Simulation summary

Calculations on V_Bi^{0} in mullite-type Al4Bi2O9 (30-atom cell) with PBEsol yield a mean outward shift of the defect site's first shell of neighbours of 0.240 Å and a largest shift of a host atom of 0.589 Å.
With MACE-MPA-0 (machine-learned potential), we obtain for TaHfC2 (110) (P4/mmm) (6.8 Å film) a surface energy of 1.96 J/m2.
Calculations on BiAlW (I4mm) with PBE yield a volume of 18.9 Å³/atom.
Calculations on MoTiHfN3 (Pm) with rSCAN (remark: doubtful: it includes the strain energy of another functional's geometry) yield an energy of formation of -1.48 eV/atom.
Calculations on Ge_P in Pb2K2PSb (P3m1) (1 in 4) with PBE yield a lattice constant a of 4.474 Å, a lattice constant c of 12.60 Å, a mean distance from the doped site to its 3 nearest neighbours of 2.881 Å and a change in volume per atom of 0.914 %.
With PBEsol, we obtain for a (100)-oriented film of SnAg3 (about 7 Å thick, with Au for the outermost Ag) (remark: doubtful) a density of states within about 0.2 eV of the Fermi level of 0.373 states/eV per atom.
With MACE-MPA-0 (machine-learned potential), we obtain for V_Cl^{0} in cubic antiperovskite Na3OCl (40-atom cell, from the pure elements) a defect formation energy of 4.28 eV.
Calculations on the (010) surface of CdP2 (Pna21) (8.2 Å film) with PBE+D3(BJ) yield an ionization energy of 4.93 eV.
Calculations on a (100)-oriented film of ordered Hf0.5Zr0.5Si (about 11 Å thick (on the ordered crystal's own axes), with Sc for the outermost Zr) with PBE yield a mean distance to the nearest neighbour of 2.608 Å, a height between the outermost atoms of 9.104 Å and a distance from a replaced site to the nearest atom of the rest of the film of 2.630 Å.
In the lab, CsBr (Fm-3m) shows a = 7.23 Å (β, rock-salt). With PBEsol, we obtain for B1 caesium bromide a lattice constant a of 7.201 Å.
Calculations on chalcopyrite NaPN2 (110) (I-42d) (7.0 Å film) with PBEsol yield a mean distance to the nearest neighbour of 1.792 Å, a distance between the film's outermost nuclei of 6.319 Å and a shortest distance between two atoms of 1.530 Å.
With PBE, we obtain for a 2D slab of Zr2Hf2TeSe3S4 a mean distance to the nearest neighbour of 2.606 Å, a height between the outermost atoms of 3.507 Å, a lattice constant a of 7.486 Å, a lattice constant b of 7.493 Å, a mean distance from S to its 3 nearest neighbours of 2.560 Å and a mean distance from Te to its 3 nearest neighbours of 2.924 Å.
Calculations on MnNa2Cl4 (010) (Pbam) (5.9 Å film) with MACE-MPA-0 (machine-learned potential) yield a surface energy of 0.25 J/m2.
With PBEsol+D3(BJ), we obtain for BiCs3As2F18 (P-3) (remark: doubtful: it includes the strain energy of another functional's geometry) an energy of mixing from CsAsF6 and CsBiF6 in the R-3 structure of 4.227 meV/atom.
With PW91, we obtain for the (010) surface of OsSe2 (osmium diselenide) (Pnnm) (11.9 Å film) an ionization energy of 4.92 eV.
With r2SCAN, we obtain for NbV2B2C (P-3m1) an energy of formation of -0.52 eV/atom.
With HSE06+D3(BJ), we obtain for ordered Ga0.5Al0.5P (11-20) (P3m1) (9.6 Å film) an ionization energy of 6.10 eV.
With PBEsol, we obtain for Bi2In2Eu (10-10) (P-3m1) (13.9 Å film) a net moment of 1.41 μB/atom.
Calculations on NiIrTi2Ge2 (Pmn21) with PBE yield a volume of 14.9 Å³/atom.
Measurements on WS2 (R3m) find an optical gap of 2.0 eV (nanostructure, 1 layer, 295 K, photoluminescence). Calculations on a 2D slab of 3R-tungsten(IV) sulfide (2 layers) with GLLB-SC yield a calculated band gap of 1.98 eV.
In the lab, SiO2 (quartz, P3121) shows a mean surface energy of 0.78 J/m² (powder). With LDA, we obtain for the (0001) surface of quartz (silicon(IV) oxide) (P3221) (12.7 Å film) (remark: doubtful: it includes the strain energy of another functional's geometry) a surface energy of 2.55 J/m2.
With PBEsol, we obtain for V_Ti^{0} (site 2 of 2) in NbTi2Hf2N5 (Cm) (30-atom cell) a mean outward shift of the defect site's first shell of neighbours of 0.089 Å and a largest shift of a host atom of 0.127 Å.
With MACE-MPA-0 (machine-learned potential), we obtain for Co substituting for Ir in Mo3Ir (Pm-3n) (1 in 8) a substitution energy of 0.76 eV.
With SevenNet-l3i5 (machine-learned potential), we obtain for Ga2CO (P3m1) a shear modulus (Hill average) of 53.50 GPa, a Young's modulus (Hill average) of 141.6 GPa, an elastic constant C11 of 240.1 GPa, an elastic constant C12 of 136.2 GPa, an elastic constant C13 of 79.52 GPa and an elastic constant C33 of 171.2 GPa.
Calculations on S_W^{0} (site 2 of 2) in NbW2VS8 (P3m1) (36-atom cell) with PBE+D3(BJ) yield a density of states within about 0.4 eV of the Fermi level of 0.379 states/eV per atom, a spin polarisation near the Fermi level of -9.32 %, a net spin moment of the cell of 2.454 μB and a largest spin moment on one atom of 0.768 μB.
Calculations on CuRbBr3 (010) (Pbcn) (12.2 Å film) with LDA (remark: not the ground state; doubtful: it includes the strain energy of another functional's geometry) yield a surface energy of 0.19 J/m2.
Calculations on Al2InAsSb2 (010) (Cm) (6.6 Å film) with PET-OMat-S+D3(BJ) (machine-learned potential) yield a surface energy of 0.71 J/m2.
Calculations on the (010) surface of InGa2P2As (Imm2) (8.0 Å film) with PBEsol+D3(BJ) yield an electron affinity of 4.17 eV.
With LDA, we obtain for a 2D slab of MnPSe3 (manganese selenophosphate) (C2/m) (1 layer) (remark: not the ground state) a net moment of 0.98 μB/atom.
With PBEsol, we obtain for Ru2TaTi (110) (P4/mmm) (4.3 Å film) a mean distance to the nearest neighbour of 2.554 Å, a distance between the film's outermost nuclei of 2.171 Å and a shortest distance between two atoms of 2.550 Å.
Calculations on ordered PdSi0.5Ge0.5 (010) (Pmc21) (12.3 Å film) with PBE (remark: doubtful: it includes the strain energy of another functional's geometry) yield a surface energy of 1.41 J/m2.
As measured, InSb (F-43m) has a work function of 4.77 eV (300 K, photoelectric emission). With LDA, we obtain for the (010) surface of InSb (indium monoantimonide) (Pmmn) (14.6 Å film) a work function of 4.55 eV.